Computed values

r2SCAN+U predicts that stillwellite-(Ce) (CeSiBO5) has a shear modulus of 73.6 GPa, a Young's modulus of 191 GPa, a Poisson ratio of 0.30, a density of 4.73 g/cm³, a hydrostatic bulk modulus of 155 GPa and a universal anisotropy index of 0.04. Measurements on CeSiBO5 (P31) find a density of 4.61 g/cm³ (stillwellite). r2SCAN+rVV10 predicts that K3Bi3TiS8 in R-3m, #166 has a distance to the next valence band of 0.02 eV. DFT (r2SCAN) predicts that Ag6Zn2In in C2/c, #15 has a plasma frequency of 7.10 eV, a rms Fermi velocity of 11.8 ×10⁵ m/s, a resistivity times mean free path of 12.0 ×10⁻¹⁶ Ω m², a lowest plasma frequency of 6.86 eV, a highest plasma frequency of 7.54 eV and a resistivity times mean free path along best axis of 10.7 ×10⁻¹⁶ Ω m². r2SCAN shifted to the HSE06 gap predicts that AsSO5 in P-1, #2 has a refractive index at 589 nm (at 36° from a) of 1.90, a refractive index at 589 nm (at 15° from b) of 1.96 and a refractive index at 589 nm (at 13° from c) of 2.26. DFT (r2SCAN) predicts that TiCuGeAs in P4/nmm has a unscreened plasma energy of free electrons of 2.86 eV, a least unscreened plasma energy over polarisations of 1.80 eV, a lowest plasmon of 18.69 eV, a sunlight absorbed by an opaque piece of 45 %, a daylight through a 10 nm film of 21 % and a width of hyperbolic range of 0.00 eV. r2SCAN+U predicts that CuMg14CoO16 in Pmmm, #47 has a mean Bader charge (Cu) of 1.11 e, a mean Bader charge (Mg) of 1.74 e, a mean Bader charge (Co) of 1.32 e and a mean Bader charge (O) of -1.68 e. r2SCAN+rVV10 predicts that Rb2TeI2Br4 in I4/mmm has a volume of 37.2 Å³/atom. DFT (r2SCAN) gives SrMgCu in C2/m, #12 a unscreened plasma energy of free electrons of 4.12 eV, a least unscreened plasma energy over polarisations of 3.16 eV, a lowest plasmon of 8.78 eV, a plasmonic quality −ε1/ε2 at 633 nm of 1.1, a sunlight absorbed by an opaque piece of 30 % and a daylight through a 10 nm film of 44 %. DFT (r2SCAN) gives YbCo3P2 in Pmmn, #59 a sizes of spin moments (with spin-orbit coupling, Yb) of 0.16 μB and a net spin moment (with spin-orbit coupling) of 0.74 μB per formula unit. DFT (r2SCAN) gives NbV6W5 in Immm a reflectance (450 nm) of 56 %, a reflectance (550 nm) of 56 %, a reflectance (633 nm) of 55 % and a reflectance (650 nm) of 55 %. DFT (r2SCAN) predicts that BiNi9TeS8 in P4/mmm, #123 has an elastic constant (C11) of 184 GPa, an elastic constant (C12) of 66.5 GPa, an elastic constant (C13) of 57.1 GPa, an elastic constant (C33) of 137 GPa, an elastic constant (C44) of 51.7 GPa and an elastic constant (C66) of 42.1 GPa. DFT (r2SCAN) predicts that Ti6AuIn in Pm-3, #200 has an electrons per atom (filled shells, In 5p) of 2.8 and a band centre from the Fermi level (filled shells, In 5p) of -2.46 eV. r2SCAN shifted to the HSE06 gap gives P21/c clinopyroxene LiScSi2O6 a refractive index at 589 nm (at 23° from a) of 1.68, a refractive index at 589 nm (along b) of 1.69 and a refractive index at 589 nm (at 35° from c) of 1.69. In experiments on LiScSi2O6 (spodumene type, C2/c), the refractive index is 1.702 (at 589 nm, least principal value). DFT (r2SCAN) predicts that Ba3Zn3Ge2 in Cmcm, #63 has an electrons per atom (filled shells, Ba 5p) of 6.0, a band centre from the Fermi level (filled shells, Ba 5p) of -13.89 eV, an electrons per atom (filled shells, Zn 3d) of 10, a band centre from the Fermi level (filled shells, Zn 3d) of -7.27 eV, an electrons per atom (filled shells, Ge 4s) of 1.8 and a band centre from the Fermi level (filled shells, Ge 4s) of -7.93 eV. DFT (r2SCAN) gives KThP3O10 in P212121 an electron density of states mass of 35 m_e, an effective density of conduction states at 300 K of 5.2e+21 per cm³, a distance to the next conduction band of 0.00 eV, a hole mass of 9.5 m_e, a hole density of states mass of 14 m_e and an effective density of valence states at 300 K of 1.3e+21 per cm³. r2SCAN+rVV10 gives Na3Tl4AgCl8 in R-3m, #166 a mean Bader charge (Na) of 0.88 e, a mean Bader charge (Tl) of 0.71 e, a mean Bader charge (Ag) of 0.62 e and a mean Bader charge (Cl) of -0.76 e. r2SCAN+rVV10 gives Ba2SrSn2Sb4 in C2/m, #12 a nearest neighbours (Sn–Sb) of 2.97 Å, a nearest neighbours (Sr–Sb) of 3.41 Å and a nearest neighbours (Ba–Sb) of 3.53 Å. r2SCAN + SOC predicts that Ti2VAl2 in Amm2, #38 has an orbital moments (spins along b, V) of -0.015 μB and an orbital moments (spins along c, V) of -0.014 μB. r2SCAN+U shifted to the HSE06 gap predicts that RaFeO3 in R3m, #160 has a refractive index at 589 nm (across c) of 2.98 and a refractive index at 589 nm (along c) of 3.00. DFT (r2SCAN) predicts that Sr2MgMoO6 in P21/c has a r2SCAN gap without the coupling of 2.58 eV. As measured, Sr2MgMoO6 (I4/m) has a band gap of 2.7 eV (powder, diffuse reflectance). DFT (r2SCAN) predicts that MgPd8 in I4/mmm, #139 has a plasma frequency of 5.36 eV, a rms Fermi velocity of 3.55 ×10⁵ m/s, a resistivity times mean free path of 7.66 ×10⁻¹⁶ Ω m², a lowest plasma frequency of 5.27 eV, a highest plasma frequency of 5.55 eV and a resistivity times mean free path along best axis of 7.34 ×10⁻¹⁶ Ω m². DFT (r2SCAN) predicts that ScRh3In2 in P-3m1, #164 has a mean Bader charge (Sc) of 1.61 e, a mean Bader charge (Rh) of -0.90 e and a mean Bader charge (In) of 0.54 e. DFT (r2SCAN) gives Sr2Ir4InSb3 in P-4m2, #115 a resistivity times mean free path along worst axis of 60.7 ×10⁻¹⁶ Ω m². DFT (r2SCAN) predicts that Cr3FePd12 in P4/mmm, #123 has a log moment slope with log volume of 0.49 and a hydrostatic bulk modulus of 171 GPa.